Computed values

Formula  Space group  Case  Theory  Remark  Result  experiment
Ge5Si3  P3m1  -  DFT-PBE  -  V/N 22.5 A^3/atom  -
tau-B₆Hf₃Ni₂₀  -  -  DFT-PBE  -  V/N 10.4 A^3/atom  -
AsCs₂SeY  No. 187  +1.6% strain applied along the [112̄0] axis  PET-OMat-S (machine-learned potential)  doubtful: it relaxed to a cell whose proportions differ from the given one's by over 8%  softest optical mode frequency at q = 0 (negative if unstable) 19.60 1/cm  -
MoS₆TaW  -  2D sheet, in-plane ε_xx = ε_yy = -1.2%  DFT-PBEsol  -  E_vac − E_F 5.75 eV  -
MoSSe₃Te₂W₂  -  2D sheet, in-plane ε_xx = ε_yy = +0.75%  DFT-PBE  doubtful  ionization energy 4.97 eV  -
MgO₇Si₂Sn  No. 5  -  DFT-PBE  without LO-TO splitting  highest-frequency Γ mode without LO–TO splitting 1109 1/cm  -
zinc-blende gallium nitride  -  biaxially strained by +1.6% in the (001) plane  GFN1-xTB (tight binding)  -  V/N 13.1 A^3/atom  unstrained GaN (P63mc): volume = 11.52 Å³/atom (diffraction)
C₈Ni₆V₇  No. 175  -  DFT-PBE  -  maximum local spin moment 1.910 μB  -
B2 CoFe  -  under 6 GPa pressure  MEAM (force field)  -  V/N 11.4 A^3/atom  CoFe (Pm-3m) at ambient pressure: volume = 11.66 Å³/atom (diffraction)
CuNiZr  No. 189  -  DFT-PBEsol  -  density of states N(E) averaged over approximately E_F ± 0.2 eV 0.723 states/eV per atom  -
AlNaPt₃  No. 191  -1% strain applied along the [0001] axis  DFT-PBE  doubtful  density of states N(E) averaged over approximately E_F ± 0.2 eV 0.330 states/eV per atom  -
TaMn6Al3As3  P-6m2  -2.4% biaxial strain in the (0001) plane  DFT-PBEsol  -  lattice strain Δd/d_0 of the (0001) planes 0.721 %  -